## GaSnSb (#164), [1-100] axis strained uniaxially by -3%
MACE-MPA-0 (machine-learned potential) results
V/N: 31.9 Å^3/atom

## AuInGa2 (P4/mmm), on the lattice of AuInSn2
DFT (r2SCAN) results
density of states N(E) averaged over approximately E_F ± 0.2 eV: 0.451 states/eV per atom
free-carrier plasma energy averaged over all directions: 6.988 eV
in-plane Drude plasma frequency: 7.158 eV
free-carrier plasma energy in the c direction: 6.635 eV
orientationally averaged ρλ figure of merit: 11.18 10⁻¹⁶ Ω m²
in-plane ρλ product: 10.70 10⁻¹⁶ Ω m²

## LuMoO4Cl (#2), under biaxial strain of +2% in the (001) plane, other dimensions fixed
PET-OMat-S (machine-learned potential) results
strain energy: 7.700 meV atom⁻¹
mean in-plane stress σ_∥ (positive = tensile): 3.407 GPa

## Lu2Pd2PBiO2 (#99)
DFT (r2SCAN) results
remark: without LO-TO splitting
ω_max(Γ): 545 cm-1

## BeCu2SiS4 (#121)
DD-r2SCANH results
computed energy gap: 2.93 eV

## Ba2Cu2Cd2S5 (#12)
r2SCAN+D4 results
computed energy gap: 1.55 eV
experiment: band gap = 2.21 eV (UV-vis diffuse reflectance)

## Ni2WCu (#123)
PET-OMAD-S (machine-learned potential) results
bulk modulus K: 212 GPa

## PdNiGe (#129)
DFT (PBEsol) results
density of states N(E) averaged over approximately E_F ± 0.2 eV: 0.166 states/eV per atom
free-carrier plasma energy averaged over all directions: 3.336 eV
in-plane Drude plasma frequency: 3.391 eV
free-carrier plasma energy in the c direction: 3.223 eV
orientationally averaged ρλ figure of merit: 27.66 10⁻¹⁶ Ω m²
in-plane ρλ product: 25.88 10⁻¹⁶ Ω m²

## copper zinc silicon sulfide (#7), under biaxial strain of +1.5% in the (001) plane, other dimensions fixed
hybrid DFT (HSE06) results
computed minimum vertical band gap: 2.929 eV
experiment: unstrained Cu2ZnSiS4 (wurtz-stannite, Pmn21): smallest direct gap = 3.32 eV (300 K)

## Cs3Na3P2 (#166)
BLYP results
V/N: 42.4 Å^3/atom

## yttrium pyrogermanate (#12)
GW (G0W0 from HSE06) results
computed energy gap: 6.92 eV

## NaLiCdO2 (C2/m), +0.75% biaxial strain in the (001) plane
HSEsol results
computed minimum vertical band gap: 2.431 eV
strain energy: 0.597 meV atom⁻¹
mean in-plane stress σ_∥ (positive = tensile): 1.004 GPa

## RbAgPbF6 (#149)
hybrid DFT (HSE06) results
average electron effective mass: 0.89 m_0

## beta-nickel monoaluminide
DFT-LDA results
density of states N(E) averaged over approximately E_F ± 0.2 eV: 0.397 states/eV per atom
mean magnitude of the group velocity on the Fermi surface: 7.234 10⁵ m/s

## Pd2CoAu (#123)
hybrid DFT (HSE06) results
remark: without LO-TO splitting
ω_max(Γ): 235 cm-1

## Hf2ZrAl6 (#191)
PET-OMat-S (machine-learned potential) results
lowest q = 0 optical phonon frequency ν_opt (minus sign if imaginary): 84.84 cm-1

## Sr5CaO6 (#12)
MACE-MPA-0 (machine-learned potential) results
heat of formation: -2.88 eV per atom

## ZrVW4 (F-43m)
PET-OMAD-S (machine-learned potential) results
heat of formation: 0.14 eV per atom

## LaRhNiP2 (#119)
hybrid DFT (HSE06) results
elastic constant C33: 226.7 GPa
elastic constant C44: 90.08 GPa
VRH Poisson's ratio: 0.293
aggregate compressional wave velocity V_P: 5.605 km s⁻¹
transverse sound velocity v_t of the polycrystalline aggregate: 3.030 km s⁻¹
Debye temperature (elastic): 400.5 K

## SnSi4 (#12)
SCAN results
remark: doubtful: it includes the strain energy of another functional's geometry
heat of formation: 0.11 eV per atom

## Rb2O (P42/mnm)
OFR2 results
heat of formation: -0.92 eV per atom
experiment: Rb2O (Fm-3m): formation enthalpy = -339 kJ/mol (298 K, Kubaschewski thermochemical tables)

## BaAuZn2Si (#107)
DFT (r2SCAN) results
density of states N(E) averaged over approximately E_F ± 0.2 eV: 0.346 states/eV per atom

## KAgB2O4 (#8)
DFT (r2SCAN) results
average electron effective mass: 0.76 m_0

## Sc2AlN3 (#12)
DFT (PBEsol) results
Debye temperature (elastic): 934.0 K

## Sn3Ge2C (#119), [001] axis strained uniaxially by -2%
hybrid DFT (HSE06) results
remark: without LO-TO splitting
ω_max(Γ): 461 cm-1

## Hf2NbRh6Zn3 (#71), [010] axis strained uniaxially by -1.5%
DFT (r2SCAN) results
lowest q = 0 optical phonon frequency ν_opt (minus sign if imaginary): 74.16 cm-1

## CrMn2Ga (#225), ε_biax = +1.2% in the (001) plane
DFT (PBEsol) results
remark: doubtful
net magnetic moment μ: 0.25 μ_B/atom

## rock-salt cadmium sulfide
mBEEF results
V/N: 20.7 Å^3/atom
experiment: CdS (F-43m): volume = 24.81 Å³/atom (diffraction)

## CdSn4Te5 (#79)
optB88-vdW results
remark: doubtful: it includes the strain energy of another functional's geometry
heat of formation: -0.29 eV per atom

## ScZrRuPt (#216)
r2SCAN+rVV10 results
heat of formation: -0.91 eV per atom

## indium sulfide (#167)
PET-OMAD-S (machine-learned potential) results
V/N: 22.0 Å^3/atom
experiment: volume = 21.83 Å³/atom (diffraction)

## NbNiCo4 (#216)
WC results
computed energy gap: 0.00 eV